{"formula": "(0001)-oriented α-quartz SiO2 surface", "case": "5.5 Å thick layer", "experiment": "SiO2 (quartz, P3121): mean surface energy 0.78 J/m² (powder)", "xc": "non-SCC DFTB (tight binding)", "surface energy per unit area [J/m²]": 1.60}
{"formula": "Mo4SSeTe6", "sg": "Pm", "case": "sheet, 2 layers thick", "xc": "r2SCAN meta-GGA", "remark": "doubtful", "work function Φ [eV]": 4.87}
{"formula": "FeSb2", "sg": "Pnnm", "xc": "DFT (PBEsol)", "remark": "doubtful", "N(E) within ~0.2 eV of E_F [states/eV per atom]": 0.456}
{"formula": "Al8Te2Se3S3", "sg": "Cm", "xc": "r2SCAN+D3(BJ)", "mean interlayer distance [angstrom]": 8.284}
{"formula": "(11-20)-oriented KRbH2 surface", "sg": "R-3m", "case": "6.2 Å thick layer", "xc": "DFT (PBE)", "surface energy per unit area [J/m²]": 0.28}
{"formula": "MoWSi4", "sg": "Cmmm", "xc": "PET-OMAD-S (machine-learned potential)", "cell volume per atom [Å^3/atom]": 13.3}
{"formula": "InPd2Sb", "case": "(100) film, approximately 8 Å thick, indexed in the ordered unit cell, with Al on the outermost In sites", "xc": "r2SCAN meta-GGA", "N(E) within ~0.2 eV of E_F [states/eV per atom]": 0.383}
{"formula": "(010)-oriented Ta2O5 surface", "sg": "Cmmm", "case": "19.5 Å thick layer", "xc": "DFT-LDA", "remark": "doubtful: it includes the strain energy of another functional's geometry", "surface energy per unit area [J/m²]": 0.94}
{"formula": "ZnF2", "sg": "P6222", "experiment": "ZnF2 (P42/mnm): volume 11.55 Å³/atom (diffraction)", "xc": "r2SCAN meta-GGA", "cell volume per atom [Å^3/atom]": 22.6}
{"formula": "cubic antiperovskite Ca3GeO", "xc": "DFT-LDA", "remark": "doubtful", "v_L (polycrystal) [km s⁻¹]": 6.436, "polycrystalline transverse sound velocity [km s⁻¹]": 4.003, "θ_D^el [K]": 487.4}
{"formula": "Sn2ZrS6", "sg": "C2/m", "xc": "HSE06@PBE", "calculated bandgap [eV]": 1.56}
{"formula": "ZnNaAs", "sg": "P4/nmm", "case": "neutral missing Na atom (V_Na), 24-site supercell, all Δμ = 0 relative to the elemental phases", "xc": "r2SCAN meta-GGA", "remark": "doubtful", "formation energy [eV]": 1.53}
{"formula": "(110)-oriented CsCl-type TiRu surface", "case": "4.4 Å thick layer", "experiment": "bulk TiRu (B2, Pm-3m): band gap 0 eV (a metal, no gap)", "xc": "DFT (PBE)", "calculated bandgap [eV]": 0.00}
{"formula": "Ge3SSeTe", "sg": "P3m1", "case": "(11-20) surface, 7.9 Å film", "xc": "DFT (PBEsol)", "surface energy per unit area [J/m²]": 0.29}
{"formula": "GeBi2Te4", "sg": "R-3m", "case": "sheet, layer number N = 1", "xc": "PET-OMAD-S (machine-learned potential)", "remark": "doubtful: it includes the strain energy of another functional's geometry", "formation enthalpy [eV per atom]": -0.17}
{"formula": "Hf8C5", "sg": "R-3m", "case": "Ta substituting for Hf (Ta_Hf) (3-fold site), 3.12% Ta doping", "xc": "DFT (PBEsol)", "remark": "doubtful: the average over energy may be far from the value at the Fermi level itself, and can even change the other way", "N(E) within ~0.4 eV of E_F [states/eV per atom]": 0.379}